First-principles data

Q: What does PBE give for orthorhombic aluminum(III) oxide in Pna2_1 (+2.4% isotropic strain within the (010) plane) (remark: doubtful)?
A: The hole mass (harmonic mean over directions) is 2.494 m_e.

Task: estimate the PET-MAD-S 1.6 (machine-learned potential) result for rhombohedral InAl2BAs4 in R3m (remark: without LO-TO splitting).
Answer: highest zone-center phonon frequency 624 cm-1

Q: What does PBEsol give for fluorite-type tin(IV) oxide in Fm-3m (remark: without LO-TO splitting)?
A: The highest zone-center phonon frequency is 517 cm-1.
Experimentally, SnO2 (P42/mnm) has a highest zone-centre phonon of 781 cm⁻¹ (Raman).

Task: estimate the r2SCAN result for SrCaHf2O6 in I-42m (-3.6% biaxial strain in the (001) plane).
Answer: strain normal to the (001) plane 1.962 %

Q: What does rev-vdW-DF2 give for tetragonal dimercury difluoride in I4/mmm?
A: The formation energy is -1.2 eV/atom.
When HgF (I4/mmm) is measured, the formation enthalpy is -485 kJ/mol for Hg2F2 (298 K).

Task: estimate the EAM (force field) result for tetragonal ZrAl intermetallic in P4/mmm (under uniaxial strain of +1.6% in the [001] direction, other dimensions fixed).
Answer: energy relative to the unstrained cell 1.396 meV/atom and uniaxial stress, positive in tension 1.329 GPa

Q: What does PBEsol give for hexagonal BaAu2 intermetallic in P6/mmm (remark: doubtful)?
A: The density of states within about 0.2 eV of the Fermi level is 0.315 states/eV per atom.

Task: estimate the rigid-ion Morse (force field) result for Mg7ZnO8 in P2/m (+3% biaxial strain in the (010) plane, other dimensions held).
Answer: energy relative to the unstrained cell 20.01 meV/atom and mean in-plane stress, positive in tension 10.48 GPa

Task: estimate the PBEsol result for tetragonal Ta2Nb2CuAgAl10 in I4/mmm (+3% isotropic strain within the (001) plane) (remark: doubtful: the average over energy may be far from the value at the Fermi level itself, and can even change the other way).
Answer: density of states within about 0.4 eV of the Fermi level 0.623 states/eV per atom

Task: estimate the r2SCAN result for Cs2InFeF6 in Fm-3m.
Answer: net magnetic moment 0.0 μB/atom

Q: What does PET-OMAD-S (machine-learned potential) give for hexagonal tungsten mononitride in P6_3mc?
A: The volume is 11 Å³/atom.
Experiment gives WN (P-6m2) a volume of 10.23 Å³/atom (diffraction).

Q: What does PBE+D3(BJ) give for orthorhombic ScB3N4 in Pmm2?
A: The volume is 11 Å³/atom.

Task: estimate the PBE result for a sheet of WHfTe4.
Answer: lowest optical phonon at the zone centre (negative if imaginary) 50.24 cm⁻¹

Q: What does PBE give for tetragonal Al3As2Sb in I-4m2 (uniaxially strained by -1.5% along [001])?
A: The hole mass (harmonic mean over directions) is 0.202 m_e, the energy relative to the unstrained cell is 1.159 meV/atom and the uniaxial stress, positive in tension is -0.925 GPa.

Q: What does PBEsol give for Hf4VN3 in P63/mmc?
A: The net magnetic moment is 0.2 μB/atom.

Task: estimate the PBE result for rhombohedral LiSr3SbO6 in R-3c.
Answer: formation energy -2.4 eV/atom

Q: What does PET-OMAD-S (machine-learned potential) give for kesterite copper zinc tin selenide (uniaxially strained by -4.5% along [001])?
A: The energy relative to the unstrained cell is 5.151 meV/atom and the uniaxial stress, positive in tension is -1.501 GPa.

Task: estimate the SevenNet-0 (machine-learned potential) result for PtNi3 in C2/m (-1% uniaxial strain along [010]).
Answer: volume 12 Å³/atom

Task: estimate the PBE0@PBE result for hexagonal SiGe in P6_3/mmc (uniaxially strained by -1.2% along [11-20]).
Answer: calculated smallest direct gap 1.960 eV

Q: What does PBEsol give for hexagonal scandium silver titanium nitride (Sc2AgTiN4) in P-6m2 (-1.5% isotropic strain within the (0001) plane)?
A: The volume is 12 Å³/atom.

Task: estimate the HSE06 result for orthorhombic SnGeS2 in Pmc2_1.
Answer: calculated band gap 1.4 eV

Q: What does SCAN give for monoclinic sodium biselenate in P2_1/c (in the NaHSO4 lattice) (remark: doubtful)?
A: The hole mass (harmonic mean over directions) is 5.364 m_e.

Q: What does PBE+D3(BJ) give for trigonal Tl2Ga2Se3Te in P3m1 (uniaxially strained by -2.4% along [11-20])?
A: The energy relative to the unstrained cell is 2.159 meV/atom and the uniaxial stress, positive in tension is -1.096 GPa.

Q: What does PBEsol give for tetragonal vanadium selenide (V2Se5) in I4/mmm (under 4 GPa)?
A: The lattice constant a is 6.385 Å, the lattice constant c is 10.47 Å, the density is 3.866 g/cm³, the mean distance to the nearest neighbour is 2.251 Å, the shortest distance from Se to its first shell of neighbours is 2.187 Å and the longest distance from Se to its first shell of neighbours is 2.298 Å.